Calculations on ilmenite LiNbO3 with DFT (r2SCAN) yield a shear modulus G of 40.7 GPa, a modulus of elasticity in tension of 106 GPa, a lateral contraction ratio ν of 0.30, a ρ_calc of 4.41 g/cm³, an incompressibility K of 83.4 GPa and a universal anisotropy index A^U of 2.8. Experiment gives LiNbO3 (R3c) a shear modulus of 68 GPa, a Young's modulus of 170 GPa and a Poisson's ratio of 0.25. Experiment gives LiNbO3 (trigonal, R3c) a density of 4.65 g/cm³ and a bulk modulus of 117.38 GPa (single crystal, 298 K, Hill average of single-crystal constants, adiabatic, ultrasonic pulse).
With DFT (r2SCAN), we obtain for RhIr3Ge4 (Pm, no. 6) a shear modulus G of 66.9 GPa, a modulus of elasticity in tension of 179 GPa, a lateral contraction ratio ν of 0.33, a ρ_calc of 13 g/cm³, an incompressibility K of 169 GPa and a universal anisotropy index A^U of 1.6.
With DFT (r2SCAN), we obtain for SrZnPF (P4/nmm, no. 129) a shear modulus G of 38.2 GPa, a modulus of elasticity in tension of 95.9 GPa, a lateral contraction ratio ν of 0.26, a ρ_calc of 4.64 g/cm³, an incompressibility K of 64.8 GPa and a universal anisotropy index A^U of 0.35.
With r2SCAN+U+rVV10, we obtain for WTeCl9 (P-1, no. 2) a shear modulus G of 7.1 GPa, a modulus of elasticity in tension of 18.0 GPa, a lateral contraction ratio ν of 0.28, a ρ_calc of 3.55 g/cm³, an incompressibility K of 13.6 GPa and a universal anisotropy index A^U of 0.74.
With DFT (r2SCAN), we obtain for LaSiP3 (P21/c, no. 14) a shear modulus G of 37.1 GPa, a modulus of elasticity in tension of 92.9 GPa, a lateral contraction ratio ν of 0.25, a ρ_calc of 3.90 g/cm³, an incompressibility K of 62.4 GPa and a universal anisotropy index A^U of 0.22.
With r2SCAN+rVV10, we obtain for Ca(BC4N4)2·3H2O (P-1, no. 2) a shear modulus G of 6.9 GPa, a modulus of elasticity in tension of 16.3 GPa, a lateral contraction ratio ν of 0.17, a ρ_calc of 1.42 g/cm³, an incompressibility K of 7.3 GPa and a universal anisotropy index A^U of 2.1.
Calculations on Rb2Zn5As4 (Cmcm, no. 63) with DFT (r2SCAN) yield a shear modulus G of 31.8 GPa, a modulus of elasticity in tension of 78.8 GPa, a lateral contraction ratio ν of 0.24, a ρ_calc of 5.45 g/cm³, an incompressibility K of 50.0 GPa and a universal anisotropy index A^U of 0.30.
With r2SCAN+U+rVV10, we obtain for NH4V(NH3)O(PO4) (P21, no. 4) a shear modulus G of 21.7 GPa, a modulus of elasticity in tension of 56.2 GPa, a lateral contraction ratio ν of 0.30, a ρ_calc of 2.40 g/cm³, an incompressibility K of 45.6 GPa and a universal anisotropy index A^U of 0.97.
Calculations on V3Cr3Ge2 (R32, no. 155) with DFT (r2SCAN) yield a shear modulus G of 125 GPa, a modulus of elasticity in tension of 276 GPa, a lateral contraction ratio ν of 0.10, a ρ_calc of 7.51 g/cm³, an incompressibility K of 115 GPa and a universal anisotropy index A^U of 0.10.
With DFT (r2SCAN), we obtain for VPd9Au2 (P4/mmm, no. 123) a shear modulus G of 51.3 GPa, a modulus of elasticity in tension of 140 GPa, a lateral contraction ratio ν of 0.37, a ρ_calc of 12.8 g/cm³, an incompressibility K of 177 GPa and a universal anisotropy index A^U of 1.6.
Calculations on C16H28N6O18P4Zn2 (P-1, no. 2) with r2SCAN+rVV10 yield a shear modulus G of 12.8 GPa, a modulus of elasticity in tension of 33.6 GPa, a lateral contraction ratio ν of 0.32, a ρ_calc of 2.07 g/cm³, an incompressibility K of 26.1 GPa and a universal anisotropy index A^U of 2.3.
Calculations on ZrSi2 (Cmcm) with DFT (r2SCAN) yield a shear modulus G of 101 GPa, a modulus of elasticity in tension of 240 GPa, a lateral contraction ratio ν of 0.19, a ρ_calc of 4.87 g/cm³, an incompressibility K of 128 GPa and a universal anisotropy index A^U of 0.30. Measurements on it find a Young's modulus of 234.8 GPa (orthorhombic), a Poisson's ratio of 0.22 and a density of 4.88 g/cm³ (orthorhombic, theoretical density).
With DFT (r2SCAN), we obtain for YCu6O8Cl (Fm-3m) a shear modulus G of 54.8 GPa, a modulus of elasticity in tension of 147 GPa, a lateral contraction ratio ν of 0.34, a ρ_calc of 5.45 g/cm³, an incompressibility K of 157 GPa and a universal anisotropy index A^U of 0.07.
With DFT (r2SCAN), we obtain for BaTi2P2O (P4/mmm, no. 123) a shear modulus G of 42.4 GPa, a modulus of elasticity in tension of 109 GPa, a lateral contraction ratio ν of 0.28, a ρ_calc of 4.52 g/cm³, an incompressibility K of 76.2 GPa and a universal anisotropy index A^U of 1.2.
With DFT (r2SCAN), we obtain for YPdSn (Pnma, no. 62) a shear modulus G of 42.4 GPa, a modulus of elasticity in tension of 112 GPa, a lateral contraction ratio ν of 0.31, a ρ_calc of 7.88 g/cm³, an incompressibility K of 98.8 GPa and a universal anisotropy index A^U of 0.29.
Calculations on ScAgAuIn (F-43m, no. 216) with DFT (r2SCAN) yield a shear modulus G of 28.3 GPa, a modulus of elasticity in tension of 78.1 GPa, a lateral contraction ratio ν of 0.38, a ρ_calc of 10.1 g/cm³, an incompressibility K of 107 GPa and a universal anisotropy index A^U of 7.9.
With DFT (r2SCAN), we obtain for Sc4HfZn5 (P4/mmm, no. 123) a shear modulus G of 50.3 GPa, a modulus of elasticity in tension of 127 GPa, a lateral contraction ratio ν of 0.26, a ρ_calc of 6.22 g/cm³, an incompressibility K of 89.5 GPa and a universal anisotropy index A^U of 1.6.
With r2SCAN+rVV10, we obtain for Pd5InSe2 (I4/mmm, no. 139) a shear modulus G of 30.4 GPa, a modulus of elasticity in tension of 77.9 GPa, a lateral contraction ratio ν of 0.28, a ρ_calc of 9.23 g/cm³, an incompressibility K of 49.2 GPa and a universal anisotropy index A^U of 1.8.
Calculations on Ag2MnAlTe4 (I-4, no. 82) with r2SCAN+rVV10 yield a shear modulus G of 8.7 GPa, a modulus of elasticity in tension of 24.5 GPa, a lateral contraction ratio ν of 0.41, a ρ_calc of 5.53 g/cm³, an incompressibility K of 47.4 GPa and a universal anisotropy index A^U of 1.2.
Calculations on Sr3Cd8Ge4 (I4/mmm, no. 139) with DFT (r2SCAN) yield a shear modulus G of 31.5 GPa, a modulus of elasticity in tension of 78.8 GPa, a lateral contraction ratio ν of 0.25, a ρ_calc of 6.58 g/cm³, an incompressibility K of 52.7 GPa and a universal anisotropy index A^U of 0.12.
Calculations on Ba7In2Se6F8 (C2/m, no. 12) with DFT (r2SCAN) yield a shear modulus G of 19.9 GPa, a modulus of elasticity in tension of 51.5 GPa, a lateral contraction ratio ν of 0.30, a ρ_calc of 5.41 g/cm³, an incompressibility K of 41.5 GPa and a universal anisotropy index A^U of 0.92.
With DFT (r2SCAN), we obtain for Sr16Cu8O23 (P-1) a shear modulus G of 57.2 GPa, a modulus of elasticity in tension of 145 GPa, a lateral contraction ratio ν of 0.26, a ρ_calc of 5.44 g/cm³, an incompressibility K of 101 GPa and a universal anisotropy index A^U of 0.27.
With DFT (r2SCAN), we obtain for Ni4Rh3 (C2/m, no. 12) a shear modulus G of 106 GPa, a modulus of elasticity in tension of 276 GPa, a lateral contraction ratio ν of 0.30, a ρ_calc of 10.6 g/cm³, an incompressibility K of 228 GPa and a universal anisotropy index A^U of 0.71.
With r2SCAN+U, we obtain for Ca2NbWO6 (P21/c) a shear modulus G of 82.8 GPa, a modulus of elasticity in tension of 215 GPa, a lateral contraction ratio ν of 0.30, a ρ_calc of 6.14 g/cm³, an incompressibility K of 175 GPa and a universal anisotropy index A^U of 0.60.
With DFT (r2SCAN), we obtain for C15 ZrFe2 a shear modulus G of 84.6 GPa, a modulus of elasticity in tension of 210 GPa, a lateral contraction ratio ν of 0.24, a ρ_calc of 7.53 g/cm³, an incompressibility K of 134 GPa and a universal anisotropy index A^U of 0.09. In the lab, it shows a shear modulus of 75.6 GPa (longitudinal and transverse sound velocities), a Young's modulus of 186 GPa (polycrystal, sound velocities), a Poisson's ratio of 0.26 (polycrystal, derived from the sound-velocity E and G of Okada et al.), a density of 7614 kg/m³ (C15 Laves, polycrystal, theoretical density from lattice constant, XRD) and a bulk modulus of 148.2 GPa (C15 Laves, polycrystal, corrected for porosity, ultrasonic pulse-echo).
With r2SCAN+rVV10, we obtain for Np2Cl8F (P-1, no. 2) a shear modulus G of 7.0 GPa, a modulus of elasticity in tension of 18.2 GPa, a lateral contraction ratio ν of 0.30, a ρ_calc of 4.12 g/cm³, an incompressibility K of 13.0 GPa and a universal anisotropy index A^U of 6.2.
Calculations on CaMgCu2Si2 (P-3m1, no. 164) with DFT (r2SCAN) yield a shear modulus G of 55.5 GPa, a modulus of elasticity in tension of 135 GPa, a lateral contraction ratio ν of 0.22, a ρ_calc of 4.03 g/cm³, an incompressibility K of 77.0 GPa and a universal anisotropy index A^U of 0.66.
With DFT (r2SCAN), we obtain for SrGe2P2 (P42mc, no. 105) a shear modulus G of 31.1 GPa, a modulus of elasticity in tension of 78.7 GPa, a lateral contraction ratio ν of 0.27, a ρ_calc of 4.15 g/cm³, an incompressibility K of 55.9 GPa and a universal anisotropy index A^U of 1.0.
Calculations on C8H6Cl2Cu2N4 (P21/c) with r2SCAN+rVV10 yield a shear modulus G of 8.1 GPa, a modulus of elasticity in tension of 21.6 GPa, a lateral contraction ratio ν of 0.33, a ρ_calc of 2.38 g/cm³, an incompressibility K of 20.4 GPa and a universal anisotropy index A^U of 7.4.
With DFT (r2SCAN), we obtain for ZrCo (Pnma, no. 62) a shear modulus G of 45.9 GPa, a modulus of elasticity in tension of 122 GPa, a lateral contraction ratio ν of 0.33, a ρ_calc of 7.66 g/cm³, an incompressibility K of 118 GPa and a universal anisotropy index A^U of 0.62. In experiments on ZrCo (Pm-3m), the shear modulus is 49.2 GPa (polycrystal, 296 K, ultrasonic), the Young's modulus is 132 GPa (polycrystal, 296 K, ultrasonic), the Poisson's ratio is 0.338 (polycrystal, ultrasonic), the density is 7.7 g/cm³ and the bulk modulus is 140 GPa (polycrystal, 296 K, ultrasonic).
Calculations on SrGaP (Pnma, no. 62) with DFT (r2SCAN) yield a shear modulus G of 33.7 GPa, a modulus of elasticity in tension of 82.8 GPa, a lateral contraction ratio ν of 0.23, a ρ_calc of 4.29 g/cm³, an incompressibility K of 50.7 GPa and a universal anisotropy index A^U of 0.10.
Calculations on Na6WP4 (P63mc, no. 186) with DFT (r2SCAN) yield a shear modulus G of 16.8 GPa, a modulus of elasticity in tension of 42.9 GPa, a lateral contraction ratio ν of 0.28, a ρ_calc of 2.88 g/cm³, an incompressibility K of 31.9 GPa and a universal anisotropy index A^U of 0.01.